Sb2O3 (Pccn): theory against experiment

Bulk modulus
- measured: 40 GPa (orthorhombic beta (valentinite), powder, 300 K, synchrotron XRD in diamond anvil cell)
- measured: 27 GPa (powder, high-pressure X-ray diffraction)
- calculated, r²SCAN: 24 GPa
- calculated, r2SCAN+rVV10: 33 GPa

Volume
- measured: 16.50 Å³/atom (diffraction)
- measured: 16.56 Å³/atom (diffraction)
- calculated, HSE06+D3: 15.77 Å³/atom
- calculated, rev-vdW-DF2: 16.51 Å³/atom
- calculated, MACE-MPA-0 (machine-learned potential): 18.84 Å³/atom
- calculated, PBE+D3(BJ): 16.46 Å³/atom
- calculated, HSE06: 17.85 Å³/atom
- calculated, optB88-vdW: 16.72 Å³/atom
- calculated, r2SCAN+U+rVV10: 16.29 Å³/atom
- calculated, r2SCAN+rVV10: 16.29 Å³/atom
- calculated, SevenNet-0+D3(BJ) (machine-learned potential): 16.17 Å³/atom
- calculated, r2SCAN+D4: 16.51 Å³/atom
- calculated, LDA: 15.92 Å³/atom
- calculated, PBE: 17.95 Å³/atom
- calculated, PBEsol: 16.28 Å³/atom
- calculated, r²SCAN: 17.12 Å³/atom

Formation energy
- measured: -708.6 kJ/mol, or -1.469 eV/atom (formation enthalpy, valentinite, 298.15 K)
- measured: -709 kJ/mol, or -1.47 eV/atom (formation enthalpy, α, orthorhombic)
- calculated, MACE-MPA-0 (machine-learned potential): -1.499 eV/atom
- calculated, SevenNet-0+D3(BJ) (machine-learned potential): -1.42 eV/atom
- calculated, HSE06+D3: -1.296 eV/atom
- calculated, HSE06: -1.27 eV/atom
- calculated, r2SCAN+rVV10: -1.449 eV/atom
- calculated, optB88-vdW: -1.431 eV/atom
- calculated, r2SCANh: -1.387 eV/atom
- calculated, r2SCAN+D4: -1.436 eV/atom
- calculated, PBE: -1.283 eV/atom
- calculated, r2SCAN+U+rVV10: -1.481 eV/atom
- calculated, MACE-MPA-0+D3(BJ) (machine-learned potential): -1.536 eV/atom
- calculated, r²SCAN: -1.403 eV/atom
- calculated, PBEsol: -1.362 eV/atom
- calculated, rev-vdW-DF2: -1.481 eV/atom

Density
- measured: 5.7 g/cm³ (orthorhombic, approximate)
- measured: 5.67 g/cm³ (orthorhombic (valentinite), 298 K)
- measured: 5.8 g/cm³ (valentinite)
- calculated, PBE+D3(BJ): 5.881 g/cm³
- calculated, r2SCAN+D4: 5.86 g/cm³
- calculated, r2SCAN+rVV10: 5.94 g/cm³
- calculated, HSE06: 5.42 g/cm³
- calculated, HSE06+D3: 6.14 g/cm³
- calculated, PBEsol: 5.947 g/cm³
- calculated, r2SCAN+U+rVV10: 5.94 g/cm³
- calculated, r2SCANh: 5.67 g/cm³
- calculated, rev-vdW-DF2: 5.864 g/cm³
- calculated, PBE: 5.22 g/cm³
- calculated, r²SCAN: 5.66 g/cm³

Band gap
- measured: 3.32 eV (powder, UV-Vis diffuse reflectance)
- measured: 3.3 eV (optical gap, orthorhombic)
- calculated, PBE0: 3.67 eV
- calculated, HSEsol: 2.86 eV
- calculated, PBEsol+D3(BJ): 1.84 eV
- calculated, r2SCAN+rVV10: 2.29 eV
- calculated, PBEsol: 1.84 eV
- calculated, DD-r2SCANH: 3.91 eV
- calculated, revTPSS: 1.91 eV
- calculated, LAK: 2.44 eV
- calculated, HSE06: 3.19 eV
- calculated, r²SCAN: 2.66 eV
- calculated, GW (G₀W₀@r2SCAN): 3.84 eV
- calculated, PBE+D3(BJ): 1.94 eV
- calculated, LDA: 1.84 eV
- calculated, PBE: 2.02 eV

Highest zone-center phonon (calculated without LO-TO splitting)
- measured: 683.3 cm⁻¹ (powder, Raman)
- calculated, r2SCANh: 740 cm⁻¹
- calculated, r2SCAN+rVV10: 705 cm⁻¹
- calculated, HSE06: 745 cm⁻¹
- calculated, r²SCAN: 715 cm⁻¹
- calculated, PBEsol: 660 cm⁻¹